First-principles data

Crystal & Symmetry & Case & Method & Remark & Result & experiment \\
\hline
tetragonal lanthanum & I4/mmm & substitutional yttrium, 1-in-36 replacement & PBEsol & - & lattice constant a 3.619 Å; lattice constant c 5.141 Å; mean distance from the doped site to its 12 nearest neighbours 3.632 Å; change in volume per atom -0.225 % & - \\
tetragonal Nb$_2$RuPt & P4/mmm & - & r2SCAN & - & density of states within about 0.4 eV of the Fermi level 0.794 states/eV per atom & - \\
Na2BiSbO4 & C2 & (100) surface, 8.8 Å film & PBE & - & ionization potential 5.57 eV & - \\
cubic MgCu$_2$ & Fd-3m & neutral copper-site vacancy, supercell size: 24 atoms, chemical potential limit: Cu-rich & AM05 & doubtful: it includes the strain energy of another functional's geometry & defect formation energy 1.58 eV & - \\
rhombohedral CaGeSi & R3m & (11-20)-oriented surface, 7.8 Å slab & PBE & - & mean distance to the nearest neighbour 2.606 Å; distance between the film's outermost nuclei 6.322 Å; shortest distance between two atoms 2.396 Å & - \\
ScLuO3 & C2/m & (001) surface, 17.6 Å film & PBEsol & - & calculated smallest direct gap 3.863 eV & - \\
Pb₃SnTeSSe₂ & - & sheet & SCAN & - & calculated band gap 1.28 eV & - \\
cubic platinum dibismuthide & - & (001)-oriented surface, 6.7 Å slab & r2SCAN & doubtful: it includes the strain energy of another functional's geometry & surface energy 0.62 J/m² & - \\
In2PAs & R3m & - & PBEsol & - & energy of formation -0.20 eV per atom & - \\
rhombohedral MoAsBr & R3m & nanosheet, 1-layer & HSE06@PBE & - & calculated smallest direct gap 1.467 eV & - \\
monoclinic SnSiO$_4$ & C2 & - & rSCAN & - & calculated band gap 3.21 eV & - \\
monoclinic Ta$_3$Mo$_2$C$_5$ & C2/m & zirconium-on-tantalum substitution (site 1 of 2), 1-in-9 replacement & PBEsol & - & substitution energy -0.78 eV & - \\
CuAu-ordered InGaP$_2$ & - & neutral phosphorus-site vacancy, 32 atoms/cell & PBEsol & doubtful: the moment doesn't fit the electron count, so bands are partly filled on this k-mesh & net spin moment of the cell 0.723 μB; largest spin moment on one atom 0.047 μB & - \\
monoclinic ZrTiSi$_2$ & P2$_1$/m & (010)-oriented surface, 3.7 Å slab & PBEsol & - & density of states within about 0.2 eV of the Fermi level 0.750 states/eV per atom & - \\
wurtzite boron nitride & - & (11-20)-oriented surface, 5.1 Å slab & HSE06@PBE & - & electron affinity 2.04 eV & BN (cubic, F-43m): electron affinity = -0.3 eV \\
orthorhombic HfTiSi$_2$ & Pmn2$_1$ & (100)-oriented surface, 5.5 Å slab & PBEsol & - & surface energy 2.13 J/m² & - \\
ilmenite-type ZnSnO3 & R-3 & - & PBE & - & calculated band gap 1.28 eV & optical gap = 3.7 eV (at an unstated temperature, by optical absorption) \\
monoclinic SnGeSiN$_4$ & Cc & niobium-on-tin substitution, 1-in-4 replacement & PBEsol & - & net spin moment of the cell 0.925 μB & - \\
rhombohedral GeSiCSn & R3m & (11-20)-oriented surface, 9.3 Å slab & PBEsol & - & mean distance to the nearest neighbour 2.059 Å; distance between the film's outermost nuclei 8.599 Å; shortest distance between two atoms 1.783 Å & - \\
B27 titanium monosilicide & - & (001)-oriented surface, 12.3 Å slab & PBE & - & work function 4.08 eV & - \\
triclinic W$_4$CrMoN$_6$ & P1 & - & PBEsol & - & net moment 0.17 μB per atom & - \\
hcp nickel & P6$_3$/mmc & (10-10)-oriented surface, 17.2 Å slab & PBE & - & work function 4.91 eV & Ni (phase not stated): work function = 5.22 eV (one particular crystal face) \\
monoclinic W$_2$MoSi$_3$Ge$_3$ & C2 & - & LDA & - & energy of mixing from W2MoSi6 and W2MoGe6 in the C222 structure 29.45 meV/atom & - \\
trigonal AuNiPdSn & P3m1 & (11-20)-oriented surface, 8.0 Å slab & PBE & doubtful: it includes the strain energy of another functional's geometry & surface energy 0.92 J/m² & - \\